Task: estimate the GGA-PBE result for CCr2NNb2 (P4mm).
Answer: average volume per atom 11.4 A^3/atom

Q: What does LDA give for niobium(V) oxychloride (P42/mnm) (under 3 GPa pressure)?
A: The average volume per atom is 19.0 A^3/atom.
Experiment gives NbOCl3 (P42/mnm) at ambient pressure a volume of 23.40 Å³/atom (diffraction).

Q: What does r2SCAN+rVV10 give for H12N6NiO4 (C2/m) (uniaxially strained by +2.4% along [010])?
A: The average volume per atom is 7.9 A^3/atom.

Task: estimate the SevenNet-l3i5 (machine-learned potential) result for Au2In3Ni2Sn3 (P3m1) (biaxially strained by +1.6% in the (10-10) plane).
Answer: average volume per atom 21.9 A^3/atom

Task: estimate the CHGNet 0.3.0 (machine-learned potential) result for Co4TaV (F-43m).
Answer: average volume per atom 12.1 A^3/atom

Q: What does GGA-PBE give for L21 AlCu2Zr?
A: The average volume per atom is 15.3 A^3/atom.

Q: What does PET-MAD-S 1.6 (machine-learned potential) give for GePb (I-4m2)?
A: The average volume per atom is 26.0 A^3/atom.

Q: What does GFN1-xTB (tight binding) give for ordered Si0.125Ge0.875 (P-43m) (biaxially strained by -1% in the (001) plane)?
A: The average volume per atom is 23.8 A^3/atom.

Task: estimate the LAK result for GeSi3 (Fmm2).
Answer: average volume per atom 22.3 A^3/atom

Task: estimate the GFN1-xTB (tight binding) result for boron nitride (P-6m2) (uniaxially strained by -0.5% along [11-20]).
Answer: average volume per atom 9.2 A^3/atom
Measurements on unstrained BN (F-43m) find a volume of 5.91 Å³/atom (diffraction).

Task: estimate the LDA result for Hf2Zr2S3Se5 (P3m1).
Answer: average volume per atom 22.8 A^3/atom

Q: What does GGA-PBEsol give for NaScBi2Sb2 (Pm)?
A: The average volume per atom is 26.7 A^3/atom.